DFT results

Task: estimate the Stillinger-Weber (force field) result for CdZnSSe [P6_3mc, #186] ((10-10) biaxial strain, ε = -1%).
Answer: atomic volume 23.5 A^3/atom

Q: What does GGA-PBEsol give for Y2Hg2In [P4/mbm, #127] ((100) biaxial strain, ε = -4.5%)?
A: The atomic volume is 23.9 A^3/atom.

Q: What does r²SCAN give for Ir5GaAl4 [P4/mmm]?
A: The atomic volume is 13.5 A^3/atom.

Task: estimate the optPBE-vdW result for Rh5Cu [P-3m1, #164].
Answer: atomic volume 13.9 A^3/atom

Q: What does r²SCAN give for MgScPdNi [F-43m, #216]?
A: The atomic volume is 15.9 A^3/atom.

Task: estimate the PET-MAD-S 1.6 (machine-learned potential) result for Ba2ZrTiN4 [P4mm, #99].
Answer: atomic volume 17.1 A^3/atom

Q: What does r²SCAN give for Ag5Li3 [P4/mmm] (at 9 GPa)?
A: The atomic volume is 15.0 A^3/atom.

Task: estimate the rVV10 result for C6H8B2Se4 [P-1, #2].
Answer: atomic volume 13.8 A^3/atom

Q: What does r²SCAN give for Mg2RuFeO6 [R3] (R3 order with 100% unlike pairs) (remark: doubtful: the run may have ended in a false, metastable or unconverged electronic or spin state)?
A: The atomic volume is 9.8 A^3/atom.

Task: estimate the r²SCAN+D3(BJ) result for WSBr4 [P-1, #2] (at 0.5 GPa).
Answer: atomic volume 28.3 A^3/atom
Experimentally, WSBr4 (P21/c) at ambient pressure has a volume of 29.21 Å³/atom (diffraction).

Q: What does PET-OMat-S+D3(BJ) (machine-learned potential) give for YAgSe2 [P-42_1m, #113]?
A: The atomic volume is 23.5 A^3/atom.

Task: estimate the EAM (force field) result for PdCu2Al3 [P4/mmm, #123] ((001) biaxial strain, ε = -1.6%) (remark: doubtful: it relaxed to a cell whose proportions differ from the given one's by over 8%).
Answer: atomic volume 15.0 A^3/atom